Simulation summary

compound	space group	case	theory	theoretical direct band gap [eV]	measured
lutetium orthoniobate	P4̄m2, No. 115	-	GGA-PBEsol	2.130	-
dicalcium stannate	Pbam, No. 55	-1.5% uniaxial strain parallel to [001]	HSE06@PBE	4.413	unstrained Ca2SnO4 (Pbam): band gap = 5.05 eV
AgH₄SbO₄	P2/m, No. 10	using the AgH₄AsO₄ cell parameters	DFT-LDA	1.348	-
Mg₃Cd₃SeTe₅	Cm, No. 8	-	PBE0@PBE	2.669	-
perovskite lanthanum lutetium oxide	-	-	GGA-PBEsol	4.157	optical gap = 5.6 eV (at an unstated temperature, on a single crystal)
Be₂HgSeTe₂	I4̄m2, No. 119	-	HSE03	1.229	-
ZnCdMg₂Te₄	Cm, No. 8	-	r2SCANh	2.366	-
Ga₃P₂As	P3m1, No. 156	(0001) biaxial strain, ε = +1.6%	GW (G₀W₀@PBE)	1.574	-
GaInCu₂Te₄	I4̄, No. 82	-	PBE0	1.769	GaInCu2Te4 (alloy, I-42d): band gap = 1.27 eV (film, optical absorption)
3C-carborundum	-	-	GLLB-SC	5.601	smallest direct gap = 6.0 eV (3C, 298 K)
MoW₂S₆	-	freestanding sheet, uniaxial strain ε_xx = +4.8%, x ∥ shortest lattice vector	HSE03	1.987	-
Pb3ZrTi2O9	Pm	+2.25% biaxial strain in the (001) plane, other dimensions held	revPBE	2.278	-